First-principles data

## InGa3PNAs2 (space group Pmm2, No. 25)
r2SCAN results
remark: doubtful: the gap is so narrow that the bands may be crossed or inverted
calculated smallest direct gap: 0.143 eV

## ZrRuSi (space group Pnma, No. 62), uniaxial strain ∥ [001]: +2.4%
PBEsol results
volume: 15.9 Å³/atom
expt.: unstrained ZrRuSi (P-62m): volume = 15.78 Å³/atom (diffraction)

## Mg2Ge3ZnO6 (space group Pm, No. 6)
r2SCAN results
mean electron effective mass: 0.54 m_e

## Ta2Zn2C (space group R-3m)
SevenNet-l3i5 (machine-learned potential) results
formation energy: -0.24 eV/atom

## BaGa2GeO6 (space group R-3, No. 148), R-3-ordered, unlike-pair fraction 33%
WC results
remark: doubtful: it includes the strain energy of another functional's geometry
formation energy: -2.07 eV/atom

## CoRu2Sb (space group Fm-3m, No. 225), +2% (111) biaxial strain
v2-sregTM results
net magnetic moment: 0.52 μB/atom

## Pt2Ge2TeSe (space group P2_1, No. 4), uniaxial strain ∥ [010]: -2%
HSE06 results
longest distance from Te to its first shell of neighbours: 2.637 Å
mean transverse strain: 0.419 %

## Nb8CuNi3Al12 (space group R-3m, No. 166)
r2SCAN results
calculated band gap: 0.00 eV